First-principles data

According to GGA-PBEsol, KNbO3 (R-3) (remark: without LO-TO splitting) has a highest optical phonon frequency at Γ of 772 cm^-1. Measurements on KNbO3 (orthorhombic perovskite, Amm2) find a highest zone-centre phonon of 601 cm⁻¹ (ceramic, Raman).
At the GGA-PBEsol level, SrMgZn2Ge2 (P-3m1) (-2.4% biaxial strain in the (0001) plane) (remark: without LO-TO splitting) shows a highest optical phonon frequency at Γ of 244 cm^-1.
According to SevenNet-l3i5+D3(BJ) (machine-learned potential), chalcopyrite N2SnZn (under 2.5 GPa) (remark: without LO-TO splitting) has a highest optical phonon frequency at Γ of 669 cm^-1.
At the HSE12s level, GaNaO8Se2 (C2/m) (remark: without LO-TO splitting) shows a highest optical phonon frequency at Γ of 1052 cm^-1.
According to r²SCAN, K2ZrCl2I4 (C2/m) (remark: without LO-TO splitting) has a highest optical phonon frequency at Γ of 314 cm^-1.
At the HSE level, Ba2AgCuSb2 (P-6m2) (remark: without LO-TO splitting) shows a highest optical phonon frequency at Γ of 161 cm^-1.
At the PET-OMat-S (machine-learned potential) level, MgSe5Sn4 (R-3m) (+1% biaxial strain in (0001), no Poisson relaxation) (remark: without LO-TO splitting) shows a highest optical phonon frequency at Γ of 222 cm^-1.
At the r²SCAN level, Al3BN4 (P-43m) (under 6 GPa) (remark: without LO-TO splitting) shows a highest optical phonon frequency at Γ of 805 cm^-1.